fcc Al: calculated and measured properties

C44
- calculated, optB88-vdW: 22.4 GPa
- calculated, PET-OMAD-S (machine-learned potential): 42.71 GPa
- calculated, PBE+D3(BJ): 43.53 GPa
- calculated, MEAM (force field): 31.65 GPa
- calculated, LDA: 38.01 GPa
- calculated, r2SCAN: 48.68 GPa
- calculated, PBE0: 31.2 GPa
- calculated, PET-OMat-S (machine-learned potential): 31.21 GPa
- calculated, BLYP: 10.3 GPa
- calculated, PBEsol: 38.77 GPa
- calculated, vdW-DF2: 20 GPa
- calculated, r²SCAN+D4: 50.7 GPa
- calculated, HSE06: 32.2 GPa
- calculated, LAK: 51.32 GPa
- measured: 28.3 GPa (fcc, single crystal)
- measured: 28.34 GPa (single crystal, 298 K)
- measured: 28.21 GPa (single crystal, 293 K, adiabatic)
- measured: 28 GPa (fcc)

Superconducting temperature
- calculated, r2SCAN: 0.32 K
- calculated, isotropic Eliashberg theory in r²SCAN: 0.3 K
- calculated, r²SCAN, by Allen and Dynes formula: 0.38 K
- calculated, r²SCAN, by McMillan's formula: 0.38 K
- measured: 1.174 K
- measured: 1.196 K (zero magnetic field)
- measured: 1.19 K (bulk)
- measured: 1.18 K (bulk)

Electron-phonon coupling
- calculated, r2SCAN: 0.373
- calculated, linear response in r²SCAN: 0.38
- calculated, PBEsol: 0.407
- measured: 0.38 (by McMillan's formula)
- measured: 0.4 (approximate)

Grüneisen parameter at 300 K
- calculated, r2SCAN: 1.94
- calculated, PBEsol: 2.021
- calculated, LDA: 2.079
- calculated, PET-OMAD, quasi-harmonic to first order (on a structure that the potential relaxed and DFT didn't), by a learned potential: 2.01
- calculated, first-order quasi-harmonic phonons in HSE06 (with r²SCAN's k-mesh correction): 2.11
- calculated, r²SCAN, quasi-harmonic to first order: 1.94
- calculated, PET-OMAD-S (machine-learned potential): 1.837
- calculated, PBE: 2.105
- calculated, PBEsol, quasi-harmonic to first order: 2.06
- measured: 2.22 (298 K, from compiled expansion)
- measured: 2.17 (fcc)
- measured: 2.19
- measured: 2.14 (adiabatic decompression)

Plasma energy
- calculated, r2SCAN: 12.34 eV
- calculated, BEEF-vdW: 12.34 eV
- calculated, LDA: 12.58 eV
- calculated, PW91: 12.51 eV
- calculated, PBE: 12.45 eV
- calculated, PBEsol+D3: 12.4 eV
- calculated, r²SCAN+SOC: 12.36 eV
- calculated, SCAN: 12.54 eV
- calculated, PBEsol: 12.44 eV
- calculated, OFR2: 12.22 eV
- calculated, vdW-DF: 12.49 eV
- calculated, r²SCAN+rVV10: 12.35 eV
- calculated, vdW-DF-cx: 12.43 eV
- calculated, PW91+SOC: 12.45 eV
- measured: 15.1 eV (Drude plasma energy)
- measured: 12.5 eV (by fitting optical data)

C12
- calculated, r2SCAN: 67.13 GPa
- calculated, r²SCAN+rVV10: 69.84 GPa
- calculated, LDA: 64.66 GPa
- calculated, OFR2: 66.2 GPa
- calculated, r²SCANh: 66.5 GPa
- calculated, PBEsol: 63.49 GPa
- calculated, PBE: 60.46 GPa
- calculated, RPBE: 59.12 GPa
- calculated, PET-OMAD-S (machine-learned potential): 61.32 GPa
- calculated, SCAN: 65.08 GPa
- calculated, LAK: 68.46 GPa
- calculated, PBE0: 58.9 GPa
- calculated, MS2: 65 GPa
- calculated, revPBE+D3: 69.1 GPa
- measured: 61 GPa (face-centred cubic, literature experiment)